## BaSrCuSi [R3m]
DFT (PBEsol) results
average volume per atom: 32.2 A^3/atom

## SiTeS [P21/c]
r2SCAN+rVV10 results
average volume per atom: 28.2 A^3/atom

## Y2HfO5 [Cmcm]
r2SCAN meta-GGA results
average volume per atom: 15.5 A^3/atom

## Ba2TiSnO6 [Fm-3m]
HSE06 hybrid DFT results
average volume per atom: 13.3 A^3/atom

## FePd6Au [P4/mmm]
r2SCAN meta-GGA results
average volume per atom: 15.0 A^3/atom

## Nd2Ti2O7 [Fd-3m]
r2SCAN meta-GGA results
average volume per atom: 12.5 A^3/atom
measured: Nd2Ti2O7 (P21): volume = 12.25 Å³/atom (diffraction)

## LaAg4Ga2 [Cmmm]
r2SCAN meta-GGA results
average volume per atom: 20.0 A^3/atom

## TiMnFe4 [P-3m1]
r2SCAN meta-GGA results
average volume per atom: 12.6 A^3/atom

## NiCuGa4 [I4/mcm]
r2SCAN meta-GGA results
average volume per atom: 14.6 A^3/atom

## MgCdSn2As4 [I-4]
r2SCAN+rVV10 results
average volume per atom: 27.6 A^3/atom

## Fe4Ga13 [C2/m]
r2SCAN meta-GGA results
average volume per atom: 14.8 A^3/atom

## Sc5ZrC4 [C2/m]
r2SCAN meta-GGA results
average volume per atom: 15.7 A^3/atom

## Rb2Sn2Te3 [P21/c]
r2SCAN+rVV10 results
average volume per atom: 39.4 A^3/atom

## BaDy2O4 [Pnma]
r2SCAN meta-GGA results
average volume per atom: 15.6 A^3/atom

## delta-WN [P-6m2]
r2SCAN meta-GGA results
average volume per atom: 10.2 A^3/atom
measured: volume = 10.23 Å³/atom (diffraction)

## YU2O7 [I4]
r2SCAN meta-GGA results
average volume per atom: 12.3 A^3/atom

## lithiotantite (LiTa3O8)
HSE06 hybrid DFT results
average volume per atom: 11.5 A^3/atom
measured: LiTa3O8 (C2/c): volume = 11.41 Å³/atom (diffraction)

## GaPb2Sb [I-42d]
r2SCAN+rVV10 results
average volume per atom: 34.9 A^3/atom

## MgZn2O3 [Cmc21]
HSE06 hybrid DFT results
average volume per atom: 11.9 A^3/atom

## Hf11TiO12N8 [Pmm2]
r2SCAN meta-GGA results
average volume per atom: 13.8 A^3/atom

## Ba3Pd4Bi4 [Immm]
r2SCAN+rVV10 results
average volume per atom: 28.9 A^3/atom

## Hf2TaMn3 [P4/mmm]
r2SCAN meta-GGA results
average volume per atom: 15.5 A^3/atom

## V20BeSi4C7 [Cmm2]
r2SCAN meta-GGA results
average volume per atom: 10.7 A^3/atom

## Sc2TaC2 [C2/c]
r2SCAN meta-GGA results
average volume per atom: 14.6 A^3/atom

## Rh4Pt [Immm]
r2SCAN meta-GGA results
average volume per atom: 14.0 A^3/atom

## Sr6VO8 [Fm-3m]
r2SCAN meta-GGA results
average volume per atom: 16.7 A^3/atom

## LaTiO2N [I212121]
r2SCANh results
average volume per atom: 12.2 A^3/atom

## GeTeS [P21/c]
r2SCAN+rVV10 results
average volume per atom: 29.8 A^3/atom

## Pd30In2Bi8P [P4/mmm], no spin
r2SCAN meta-GGA results
average volume per atom: 17.1 A^3/atom

## HgTi3N2 [P63/mmc]
r2SCAN meta-GGA results
average volume per atom: 12.6 A^3/atom

## LiInGeSe4 [I-4], no spin
r2SCAN+rVV10 results
average volume per atom: 25.6 A^3/atom

## LaPd2Pt3 [P6/mmm]
revTPSS results
average volume per atom: 18.1 A^3/atom